First-principles data

With GGA-PBEsol, we obtain for PtCoO2 (R-3m, No. 166) a density of electronic states g(E) within roughly 0.2 eV on either side of the Fermi level of 0.197 states/eV per atom and an average v_F of 5.646 10⁵ m/s.
In experiments on unstrained MgGeO3 (Pbca), the optical gap is 5.68 eV (polycrystal, 295 K, diffuse reflectance). With GGA-PBEsol, we obtain for magnesium metagermanate (R3, No. 146) (-2.4% isotropic strain within the (0001) plane) a theoretical smallest valence-to-conduction band gap at the same k-point of 2.890 eV.
With r2SCAN+rVV10, we obtain for CuGeIn2O5 (P3m1, No. 156) a density of electronic states g(E) within roughly 0.2 eV on either side of the Fermi level of 0.381 states/eV per atom.
Calculations on ordered Mg0.8Hg0.2S (R-3m, No. 166) with GGA-PBEsol yield a median optical transition energy E_med of 5.626 eV.